Computed values

1. Ge3Si3N8 [R3], S substituting for N (next to 3 Si), 1 in 16: DFT-PBE a 9.670 angstrom, c-axis lattice parameter 5.840 angstrom, average nearest-neighbor distance at the 3-coordinate dopant site 2.213 angstrom, change in cell volume per atom 5.742 %
2. delta-AuSn [P63/mmc], (10-10) surface, 11.3 Å film: DFT-PBEsol surface energy σ 0.72 J m⁻²
3. AlGa2Nb3N8 [Pm]: PBE0 (remark: doubtful: it includes the strain energy of another functional's geometry) ΔH_mix relative to Ga3Nb3N8 (Pm) and Al3Nb3N8 (Pm) -0.507 meV/atom
4. S7SeSn3Ti, neutral Sn monovacancy (next to 5 S and 1 Se) in a sheet, 36-atom simulation cell, with respect to the elemental phases: SevenNet-0 (machine-learned potential) energy of formation 2.93 eV
5. C1b MnNiSb(110) slab, 4.1 Å thick film: SevenNet-l3i5 (machine-learned potential) surface energy σ 1.37 J m⁻²
6. K3Na2Cl5 [Immm]: DFT-PBEsol a 4.176 angstrom, unit cell dimension b 6.062 angstrom, c-axis lattice parameter 21.30 angstrom, ρ 2.098 g/cm^3, mean nearest-neighbour distance 2.904 angstrom, minimum interatomic distance 2.787 angstrom
7. monoclinic ordered Hg4.5Zn4.5PS8 [Cm], two widely spaced dopants: DFT-r2SCAN (remark: doubtful: the reference from which the result counts may be unsound) E_int of the pair (< 0 for attraction) 0.089 eV
8. rhombohedral GeI2LaY [R3m]: PET-OMAD-S+D3(BJ) (machine-learned potential) Hill shear modulus 14.32 GPa, Hill Young's modulus EH 37.01 GPa, stiffness matrix element C11 52.63 GPa, stiffness matrix element C12 21.06 GPa, stiffness matrix element C13 17.96 GPa, stiffness matrix element C33 48.18 GPa
9. triclinic Ga3Ge4Te4Tl [P1]: rVV10 theoretical HOMO-LUMO energy gap ΔEHL 0.000 eV
10. wurtzite gallium(III) nitride(11-20) slab [P63mc], 11.1 Å thick film: DFT-PBEsol ionization potential (IP) 5.94 eV [measured: GaN (P63mc): ionisation energy 7.5 eV (p-type; sum of electron affinity and band gap)]
11. orthorhombic NbTi(100) slab [Cmmm], 6.5 Å thick film: DFT-PBE DOS near EF (about ±0.2 eV) 1.452 states/eV per atom
12. tetragonal AlBIn2N4(100) slab [I-4], 6.8 Å thick film: revPBE+D3(BJ) (remark: doubtful: it includes the strain energy of another functional's geometry) surface energy σ 2.67 J m⁻²
13. trigonal ordered In0.5Ga0.5Se0.75Te0.25 [P3m1], Si atom occupying a Ga lattice site (site 2 of 2), substituted fraction x = 1/8: DFT (LDA) (remark: doubtful) net spin magnetization integrated over the cell 0.000 μ_B, largest local magnetic moment (spin contribution) 0.000 μ_B
14. trigonal Al2NP [P3m1], Hg atom occupying an Al lattice site (3-fold site), ε_biaxial = -0.5%, strain plane (0001) in the ordered-cell basis, doping level 1/18: DFT-PBEsol a 3.440 angstrom, c-axis lattice parameter 5.874 angstrom, average nearest-neighbor distance at the 3-coordinate dopant site 2.429 angstrom, change in cell volume per atom 1.562 %
15. 2H ε-gallium(II) selenide: PBE+D3(BJ) ΔEf -0.56 eV atom⁻¹ [measured: formation enthalpy -159 kJ/mol (298 K)]
16. rhombohedral ordered GeSe0.25S0.75 [R3m]: rev-vdW-DF2 V/N 21.4 Å^3/atom
17. monoclinic ordered MoS0.75Te1.25 [Pm]: MACE-MPA-0 (machine-learned potential) (remark: doubtful: it includes the strain energy of another functional's geometry) ΔEf -0.37 eV atom⁻¹
18. trigonal ordered Ga0.25Al0.75N(11-20) slab [P3m1], 6.3 Å thick film: HSE06@PBE theoretical bandgap energy 3.78 eV [measured: Ga0.25Al0.75N (alloy, wurtzite, P63mc): band gap 5.25 eV (film, 300 K, deep-UV photoluminescence)]
19. monoclinic Ni4TiW(100) slab [C2/m], 11.7 Å thick film: DFT-PBE electron work function 4.81 eV
20. AsCd2O6P, 2D slab: PBE+SOC (remark: doubtful: it includes the strain energy of another functional's geometry) mixing energy relative to isostructural CdPO3 and CdAsO3 sheets -2.845 meV/atom
21. orthorhombic ordered NbW0.5Mo0.5Se4 [Pmm2], neutral W self-interstitial, 24-atom simulation cell, with respect to the elemental phases: SevenNet-l3i5 (machine-learned potential) (remark: doubtful: it includes the strain energy of another functional's geometry) energy of formation 1.53 eV
22. fcc copper: DFT-PBEsol a 3.578 angstrom, ρ 9.217 g/cm^3, mean nearest-neighbour distance 2.530 angstrom, mean separation ⟨d⟩ between copper and its 12 closest neighbors 2.530 angstrom [measured: a = 3.61 Å (fcc, 298 K), density 8.93 g/cm³ (wire)]
23. 2H-tin(IV) sulfide, 2D slab, N = 3 layers: optB88-vdW ionization potential (IP) 6.76 eV [measured: SnS2 (P-3m1): ionisation energy 6.44 eV (single crystal, 300 K, slight surface contamination, possible band bending, XPS)]
24. monoclinic ordered BiAsSe0.5Te2.5 [P2/m]: PBE+D3(BJ) mean separation ⟨d⟩ between arsenic and its 6 closest neighbors 2.909 angstrom